DFT results

Crystal & Space group & System & Functional & Remark & Result & measured \\
\hline
trigonal SrRuOsO6 & #149 & O-site S, S doping level: 5.56% & r2SCAN meta-GGA & doubtful & cell length a 5.284 Å; length of lattice vector c 5.301 Å; doped-site bond distance d_avg, averaged over the 2 nearest neighbours 2.296 Å; relative variation of the volume per atom 2.772 % & - \\
monoclinic Cu2Al2S3Se & #5 & Al-site Pb, 1 in every 8 substituted & r2SCAN meta-GGA & - & cell length a 12.10 Å; lattice parameter b 5.407 Å; length of lattice vector c 5.410 Å; doped-site bond distance d_avg, averaged over the 4 nearest neighbours 2.683 Å; relative variation of the volume per atom 3.404 % & - \\
thortveitite-type scandium digermanate & #12 & Ge-site Ir, 1 in every 6 substituted & DFT (PBEsol) & - & cell length a 6.465 Å; lattice parameter b 8.726 Å; length of lattice vector c 5.017 Å; doped-site bond distance d_avg, averaged over the 4 nearest neighbours 1.906 Å; relative variation of the volume per atom 1.240 % & - \\
orthorhombic Cd2Zn2S3Se & #38 & Zn-site In, 1 in every 8 substituted & r2SCAN meta-GGA & - & cell length a 4.036 Å; lattice parameter b 8.106 Å; length of lattice vector c 11.61 Å; doped-site bond distance d_avg, averaged over the 4 nearest neighbours 2.614 Å; relative variation of the volume per atom 2.701 % & - \\
Ti4AlSiN2 & P-6m2 & - & r2SCAN meta-GGA & - & cell length a 2.976 Å; length of lattice vector c 13.20 Å; calculated density 4.505 g/cm³; mean distance to the closest neighbouring atom 2.242 Å; shortest interatomic distance 2.071 Å & - \\
FeB & Pnma & - & DFT (PBEsol) & - & cell length a 5.320 Å; lattice parameter b 2.939 Å; length of lattice vector c 3.958 Å; calculated density 7.155 g/cm³; mean distance to the closest neighbouring atom 1.955 Å; mean interatomic distance between iron and its 7 nearest neighbouring atoms 2.120 Å & a = 5.505 Å (powder XRD, on the paper's own axes), density 6.75 g/cm³ \\
hexagonal Fe5Si3 & #193 & Si-site Rh, Rh doping level: 16.7% & r2SCAN meta-GGA & - & cell length a 6.857 Å; length of lattice vector c 4.650 Å; doped-site bond distance d_avg, averaged over the 11 nearest neighbours 2.569 Å; relative variation of the volume per atom 5.097 % & - \\
A-type yttrium sesquioxide & - & O-site F (6-fold site), 1 in every 18 substituted & r2SCAN meta-GGA & - & cell length a 3.692 Å; length of lattice vector c 5.769 Å; doped-site bond distance d_avg, averaged over the 6 nearest neighbours 2.674 Å; relative variation of the volume per atom 0.638 % & - \\